Crystal, Space group, Functional, Remark, Result, measured
As23Ga16SbSn3Zn5, P1, DFT-r2SCAN, -, bulk modulus 68 GPa, -
AlN3Nd2 (0 1 0) surface, C2/c, DFT-r2SCAN, 4f levels left out, ionization potential 2.40 eV, -
MgIn6Ti(BO3)8, R-3, DFT-r2SCAN, -, density 5.02 g/cm³; energy above competing phases 22 meV/atom; cohesive energy 5.89 eV/atom, -
HHfSeTi, P4/nmm, r²SCAN+rVV10, -, magnetic moment 0.00 μB/atom, -
half-Heusler HfPdSn, F-43m, r²SCAN+rVV10, -, volume 20.9 Å³/atom, volume = 20.83 Å³/atom (diffraction)
F3O3Rb2SrTa, R3m, DFT-r2SCAN, -, electronic permittivity by r2SCAN 2.66, -
AgAlO4Si, R3c, DFT-HSE06, -, formation energy -2.40 eV/atom, -
F4InLi, Pbcn, DFT-r2SCAN, -, bulk modulus 73 GPa, -
CsHfReN4, Pna21, r²SCAN+rVV10, -, shear modulus 19 GPa; Young's modulus 45 GPa, -
AuO32Sr16Zr7, P-1, DFT-PBEsol, -, density 5.40 g/cm³; energy above competing phases 37 meV/atom, -
PtGa, P63/mmc, the RPA on formation and cohesion (on r²SCAN's orbitals), -, formation energy by the RPA -0.68 eV per atom; cohesive energy by the RPA 4.83 eV per atom, "PtGa (P213): formation enthalpy = -0.5939 eV/atom (298 K, direct synthesis calorimetry)"
N3Nb2, Ia-3, DFT-r2SCAN, -, shear modulus 83 GPa; Young's modulus 226 GPa, -